DFT results

compound & space group & system & theory & V/N [Å³ per atom] & experiment \\
\hline
CSe$_2$ & Cmce, No. 64 & at 2 GPa & r2SCAN+D3(BJ) & 24.4 & - \\
Ni$_3$Cu$_3$Sn$_2$ & Pmmm, No. 47 & - & DFT (r2SCAN) & 13.2 & - \\
Al$_4$NP$_2$As & Pmm2, No. 25 & - & DFT-PBEsol & 17.8 & - \\
Co$_5$Pd & P4/mmm, No. 123 & - & DFT-PBEsol & 11.2 & - \\
Ni$_4$Cu$_3$In$_3$ & P2/m, No. 10 & - & HISS & 15.0 & - \\
NiGaSn$_2$O$_6$ & R3, No. 146 & - & DFT-PBEsol & 11.3 & - \\
Pd5Ag & C2/m & -1% biaxial strain in the (001) plane & r2SCAN+D3(BJ)-ATM & 15.0 & - \\
Mg$_6$ZnAl & Cmmm, No. 65 & P4/mmm atomic arrangement & DFT-PBEsol & 20.2 & - \\
Ag$_2$HgSiOTe$_3$ & Cm, No. 8 & - & DFT-PBEsol & 27.4 & - \\
Mg$_3$As$_2$O$_8$ & Cmce, No. 64 & - & PET-OMat-S (machine-learned potential) & 11.2 & - \\
Ti2GaAl3 & R-3m & - & DFT (r2SCAN) & 15.6 & - \\
HfCuPb & Pnma & +1% biaxial strain in the (100) plane & DFT-PBEsol & 19.2 & - \\
Mg3Lu4Al & P4/mmm & - & DFT (r2SCAN) & 24.5 & - \\
Sc$_2$RuCu & Fm-3m, No. 225 & - & hybrid DFT (HSE06) & 16.6 & - \\
GaAs & P6$_3$/mmc, No. 194 & - & GFN1-xTB (tight binding) & 19.8 & GaAs (F-43m): volume = 22.59 Å³/atom (diffraction) \\
Nb5Mo3 & P4/mmm & -2.4% uniaxial strain along [001] & PET-MAD-S 1.6 (machine-learned potential) & 17.1 & - \\
ScTi$_2$VO$_6$ & R3, No. 146 & ordering with R3 symmetry, 100% of pairs unlike & PET-OMat-S (machine-learned potential) & 11.1 & - \\
P$_2$Se & P-3m1, No. 164 & - & r2SCAN+rVV10 & 19.6 & - \\
C$_3$H$_{12}$AlN & R3m, No. 160 & +3.6% isotropic strain within the (11-20) plane & r2SCAN+D3(BJ) & 9.6 & - \\
TaTi$_2$Se$_4$Te$_2$ & P3m1, No. 156 & +1% isotropic strain within the (0001) plane & r2SCAN+D3(BJ) & 24.8 & - \\
Al$_3$SbAs$_2$ & P-3m1, No. 164 & ordering with P-3m1 symmetry, 33% of pairs unlike & TM & 19.3 & - \\
In$_5$Ga$_3$Se$_7$S & P3m1, No. 156 & +2.4% isotropic strain within the (0001) plane & r2SCAN+D3(BJ) & 28.1 & - \\
C$_8$H$_4$Cr$_2$Te$_8$P$_2$ & Cmce, No. 64 & - & rVV10 & 21.2 & - \\
PtAu$_3$Pd$_3$Al & C2/c, No. 15 & - & PET-OMat-S (machine-learned potential) & 16.1 & - \\
SnGe3Pb6 & I-4m2 & - & TPSS & 36.3 & - \\
Y$_2$Zr$_2$Se$_7$ & C2/m, No. 12 & - & hybrid DFT (HSE06) & 32.4 & - \\
Cd$_3$BeSeTe$_3$ & P3m1, No. 156 & - & r2SCAN0 & 30.0 & - \\
C$_8$H$_7$BrSe$_2$ & P-1, No. 2 & - & r2SCAN+D3(BJ)-ATM & 12.9 & - \\
TaV$_2$Ge$_2$ & P4/mbm, No. 127 & - & optPBE-vdW & 15.2 & - \\
Ca$_2$LaInS$_4$ & P2/m, No. 10 & -2.4% isotropic strain within the (001) plane & SCAN+rVV10 & 24.7 & - \\
MgCoPI & Pmm2 & - & DFT (r2SCAN) & 25.8 & - \\
RhPt$_8$ & I4/mmm, No. 139 & - & MACE-MPA-0 (machine-learned potential) & 15.5 & - \\